* CeRh<sub>2</sub>Si<sub>2</sub> (I4/mmm): r²SCAN bulk elastic modulus 138 GPa [experiment: bulk modulus 139 GPa (295 K, X-ray powder diffraction to 13 GPa)]
* FePd<sub>5</sub>Se (P4/mmm): r²SCAN bulk elastic modulus 151 GPa